First-principles data

According to PBE+D3(BJ), S2 Te2 V1 W1 (P3m1) has a lattice parameter a of 3.330 Å, a c lattice constant of 12.62 Å, a density ρ of 7.596 g/cm^3 and a mean nearest-neighbour distance of 2.488 Å.
At the PBEsol level, L10 CoPt (spins alternating (001) planes) shows a volume of 12.9 Å3/atom. Experimentally, CoPt (P4/mmm) has a volume of 13.34 Å³/atom (diffraction).
At the PBE level, Fe3ZnC (Pm-3m) (+0.8% biaxial strain in the (001) plane) shows a volume of 11.0 Å3/atom.
At the PBEsol level, CoTi (Pm-3m) shows a density ρ of 7.026 g/cm^3, a mean nearest-neighbour distance of 2.540 Å, a lattice parameter a of 2.933 Å and a mean distance d_avg of the 8 nearest atoms from the Ti site of 2.540 Å. Experiment gives it a = 2.994 Å (bcc, 298 K).
At the PBE level, a free-standing 2D crystal of Bi1 Sb3 Se4 Te2 (-0.8% biaxial strain in its plane) shows an EA of 4.69 eV.
At the PBEsol level, Ga1 O6 Y3 (Cmc2₁) (+1% uniaxial strain along [001]) shows a conduction-band effective mass of 0.45 mₑ.
According to PET-OMat-S (machine-learned potential), K3Na3Au6As4 (Cm) has a volume of 26.7 Å3/atom.
According to PBE, ordered BeTe₀.₅S₀.₅ (P4̄m2) has a directionally averaged hole effective mass (harmonic mean) of 0.335 mₑ, a Hill shear modulus of 50.01 GPa, a polycrystalline Young's modulus (Hill) of 121.3 GPa, a C11 of 146.8 GPa and a C12 of 20.11 GPa.
At the HSE06@PBE level, S1 Se1 Sn1 (P2/m) shows a computed Eg of 1.32 eV. When S1 Se1 Sn1 (alloy, P-3m1) is measured, the band gap is 1.59 eV (nanostructure, diffuse reflectance).
According to revPBE, B6P (R-3m) has a computed Eg of 2.49 eV. Experiment gives it a band gap of 3.3 eV (boron carbide type, 300 K, indirect, E perpendicular to c, optical absorption).
According to PBEsol, iron diantimonide (FeSb₂) (Pnnm) has a volume of 20.8 Å3/atom. Experiment gives FeSb2 (Pnnm) a volume of 20.32 Å³/atom (diffraction).
At the LDA level, CsCl-type CuZr (remark: doubtful: it includes the strain energy of another functional's geometry) shows a structural energy difference relative to the Cm form of 35.32 meV per atom.
According to revPBE, Hg1 Ni1 Si4 (P4/mmm) (at 6 GPa) has a volume of 16.2 Å3/atom.
At the PBEsol level, Al1 N3 Sc2 (Immm) (+4.5% shear strain between [001] and [100]) shows a mean nearest-neighbour distance of 2.073 Å, a distance from scandium to the closest atom in its first coordination shell of 2.119 Å and a maximum distance from Sc to its first-shell neighbors of 2.272 Å.
According to HSE06, a free-standing 2D crystal of moly disulfide (MoS₂) (-1.6% biaxial strain in its plane) has a computed smallest valence-to-conduction band gap at the same k-point of 2.559 eV.
At the PBEsol level, hexagonal manganese monoantimonide (spins ferromagnetic) shows a net magnetic moment μ of 1.61 μB per atom. In the lab, MnSb (P63/mmc) shows a saturation moment per atom of 1.75 μB.
At the PBE level, La3 Pb1 (Pm3̄m) shows a DOS within ~0.2 eV of EF of 1.466 states/eV per atom.
At the PET-OMat-S (machine-learned potential) level, Hf1 N6 Zr5 (P6̄m2) (+2.4% biaxial strain in the (11-20) plane) shows a volume of 12.5 Å3/atom.
At the r2SCAN level, Al1 Ga3 In2 P6 (P3m1) shows a formation energy of -0.48 eV/atom.
At the PBEsol level, Co2Cu (P-3m1) shows a computed Eg of 0.00 eV.
At the PBE level, Ba1 Nb3 O9 Sr2 (P4/mmm) (+2.4% biaxial strain in the (110) plane) (remark: doubtful) shows an energy relative to the unstrained structure of 13.58 meV per atom.
At the SevenNet-0 (machine-learned potential) level, O1 P2 Si1 Ti1 (Cc) shows a formation energy of -1.05 eV/atom.
At the PBEsol level, Nb8CN7 (C2/m) (-1% uniaxial strain along [100]) shows a DOS within ~0.4 eV of EF of 0.271 states/eV per atom, an energy relative to the unstrained structure of 1.728 meV per atom and a uniaxial stress (tension positive) of -4.963 GPa.
According to PBEsol, Fe1 Ni1 Sn2 (P6/mmm) (at 6 GPa) has a volume change of -4.274 %.
According to PBEsol, Ga1 N3 Y2 (P3m1) has a conduction-band effective mass of 0.20 mₑ.
According to PET-OMAD-S (machine-learned potential), CsCl-type ruthenium monoaluminide (remark: without LO-TO splitting) has a highest optical phonon frequency at Γ of 317 cm^-1.
According to PBE+D3(BJ), ordered ZnGe₀.₅Si₀.₅N₂ (P2₁) has a computed Eg of 2.74 eV.
At the PET-OMAD-S (machine-learned potential) level, β-Ge3N4 (P63/m) (-2.4% biaxial strain in the (0001) plane) shows a volume of 11.9 Å3/atom.
According to PBE, Ge3 Pd6 Si3 Zr1 (P6̄m2) has a DOS within ~0.4 eV of EF of 0.512 states/eV per atom.
At the PBE level, GeHf2O6 (C222) (+1% biaxial strain in the (100) plane) shows a conduction-band effective mass of 0.66 mₑ.
At the PBEsol level, Sr6GaN5 (P63/mcm) (+3% biaxial strain in the (0001) plane, other dimensions held) shows a mean nearest-neighbour distance of 2.378 Å, a distance from strontium to the closest atom in its first coordination shell of 2.608 Å and a maximum distance from Sr to its first-shell neighbors of 2.659 Å.
At the SevenNet-0 (machine-learned potential) level, Fe2Co3Ni3 (P4mm) shows a lowest optical phonon frequency at Γ (imaginary shown as negative) of 114.5 cm^-1.